Compound & Space group & System & Functional & Remark & Result & experiment \\
\hline
SrCaRh3O8 & #160 & - & r2SCAN meta-GGA & doubtful: it includes the strain energy of another functional's geometry & energy of formation -1.6 eV per atom & - \\
MgTiO3 & #12 & - & DFT (PBE) & - & energy of formation -2.9 eV per atom & MgTiO3 (R-3): formation enthalpy -1570 kJ/mol, or -3.26 eV/atom (298 K, Kubaschewski's thermochemical tables) \\
MnCoSn2O6 & #146 & +3% equibiaxial strain in (0001) & rigid-ion Morse (force field) & not the ground state & volume 12 Å³ per atom & - \\
Pd4GeSi & P-6m2 & - & r2SCAN meta-GGA & - & density of states within about 0.2 eV of the Fermi level 0.460 states/eV per atom & - \\
Cd8SSeTe6 & #25 & +1% equibiaxial strain in (100) & PET-OMAD-S (machine-learned potential) & - & energy relative to the unstrained cell 1.317 meV/atom; mean in-plane stress, positive in tension 0.675 GPa & - \\
open-framework Si (Si24) & #63 & - & DFT (PBE) & - & hole mass (harmonic mean over directions) 0.298 m_e & Si (Fd-3m): hole mass 0.49 m_e (300 K) \\
GeSi2O6 & #21 & at p = 12 GPa & DFT (PBEsol) & - & mean electron mass 0.55 electron masses & - \\
WMo3Te8 & #25 & -1% equibiaxial strain in (010) & HSE06@PBE & - & calculated band gap 1.1 eV & - \\
YScInN3 & C2/m & C2/m order with 57% unlike pairs & r2SCAN meta-GGA & - & energy relative to the C2/m order with 71% unlike pairs -13.71 meV/atom & - \\
Ca4BiAs & #107 & at p = 2 GPa & DFT (PBE) & - & volume 29 Å³ per atom & - \\
EuSc2O4 & #62 & - & PBE+U & - & lattice constant a 9.762 Å; lattice constant b 3.213 Å; lattice constant c 11.38 Å & - \\
Mg2PbSn2S5 & I4/mmm & -1% biaxial strain in the (001) plane & DFT (PBE) & - & volume 23 Å³ per atom & - \\
HfZrW4 & #216 & +4.5% biaxial (001) strain at constant perpendicular cell length & DFT (PBE) & - & density of states within about 0.2 eV of the Fermi level 0.455 states/eV per atom; energy relative to the unstrained cell 101.6 meV/atom; mean in-plane stress, positive in tension 17.68 GPa & - \\
rutile MnF2 & #136 & - & DFT (PBE) & - & mean electron mass 0.52 electron masses & - \\
Al5P2As3 & #160 & +1% biaxial (0001) strain at constant perpendicular cell length & DFT (PBE) & - & static permittivity 11 & - \\
NaLiC2 & #44 & +2% equibiaxial strain in (010) & B3LYP & - & calculated smallest direct gap 5.309 eV & - \\